At the DFT (PBEsol) level, RuNiGe2 in P4/mmm shows a Debye temperature from elastic constants of 313.2 K.
At the DFT (PBEsol) level, Mg2PI in R-3m shows a Debye temperature from elastic constants of 311.4 K.
According to DFT (PBEsol), Mo2AsSb in P-6m2 has a Debye temperature from elastic constants of 410.9 K.
According to DFT (PBE), Cs3NaF4 in Pm-3m has a Debye temperature from elastic constants of 184.1 K.
According to DFT (PBEsol), calcite-type AlBO3 has a Debye temperature from elastic constants of 1044 K.
At the DFT (PBEsol) level, Ga3P2N in I-4m2 shows a Debye temperature from elastic constants of 464.8 K.
According to DFT (PBEsol), GaAlBAs3 in P3m1 has a Debye temperature from elastic constants of 401.0 K.
According to PET-OMAD-S (machine-learned potential), Mg4Ag4SbAs3 in P-43m has a Debye temperature from elastic constants of 137.5 K.
At the GFN1-xTB (tight binding) level, Ti3InN4 in Pm-3m shows a Debye temperature from elastic constants of 683.4 K.
At the DFT (PBEsol) level, alpha-MoB2 shows a Debye temperature from elastic constants of 767.6 K. In experiments on MoB2 (phase not stated), the Debye temperature is 534 K (calorimetric, low temperature, acoustic modes only convention, low-temperature heat capacity).
At the DFT (PBEsol) level, ZnOsO4 in P2/c shows a Debye temperature from elastic constants of 410.9 K.
According to DFT (PBEsol), SnPbSe2 in P4/mmm has a Debye temperature from elastic constants of 222.4 K.
According to DFT (PBEsol), Si2GeSn in P-4m2 (+1% biaxial strain in the (001) plane) has a Debye temperature from elastic constants of 369.8 K.
According to DFT (PBEsol), KN3 in R-3m has a Debye temperature from elastic constants of 207.1 K.
According to DFT (PBEsol), CdBeSSe in R3m has a Debye temperature from elastic constants of 293.9 K.
According to DFT (PBEsol), BAlP2 in R3m has a Debye temperature from elastic constants of 689.6 K.
At the DFT (PBEsol) level, defect chalcopyrite ZnGa2Se4 shows a Debye temperature from elastic constants of 258.0 K.
At the DFT (PBEsol) level, MoRu2Al in Fm-3m shows a Debye temperature from elastic constants of 437.3 K.
At the DFT (PBEsol) level, YScGaN3 in P3m1 shows a Debye temperature from elastic constants of 547.8 K.
According to PET-OMAD-S (machine-learned potential), HfTa3B8 in P6/mmm has a Debye temperature from elastic constants of 623.2 K.
At the DFT (PBEsol) level, Ge3Si in P-4m2 shows a Debye temperature from elastic constants of 398.0 K.
According to DFT (PBEsol), GaAl2N2As in I-4m2 has a Debye temperature from elastic constants of 489.7 K.
According to DFT (PBEsol), CoRuAl2 in P4/mmm (1 + 1 superlattice) has a Debye temperature from elastic constants of 577.9 K.
According to DFT (PBEsol), AlB2-type HfB2 has a Debye temperature from elastic constants of 726.6 K. When it is measured, the Debye temperature is 550 K.
According to DFT (PBEsol), HfWN2 in P-6m2 has a Debye temperature from elastic constants of 556.4 K.
According to DFT (PBEsol), RhCuAl2 in P4/mmm has a Debye temperature from elastic constants of 455.6 K.
At the DFT (PBEsol) level, TiTaB2 in P4/mmm shows a Debye temperature from elastic constants of 569.8 K.
According to r2SCAN meta-GGA, RuWMo2 in Fm-3m has a Debye temperature from elastic constants of 381.4 K.
At the r2SCAN meta-GGA level, rock salt SnSb shows a Debye temperature from elastic constants of 227.2 K. As measured, SnSb (rhombohedral, incommensurately modulated superlattice, R-3m) has a Debye temperature of 208 K (calorimetric, specific heat).
According to DFT (PBE), CsNa3F4 in Pm-3m has a Debye temperature from elastic constants of 284.3 K.
According to PET-OMAD-S (machine-learned potential), layered LiRhO2 has a Debye temperature from elastic constants of 438.1 K.
At the r2SCAN meta-GGA level, RuAgCu2 in P3m1 shows a Debye temperature from elastic constants of 319.9 K.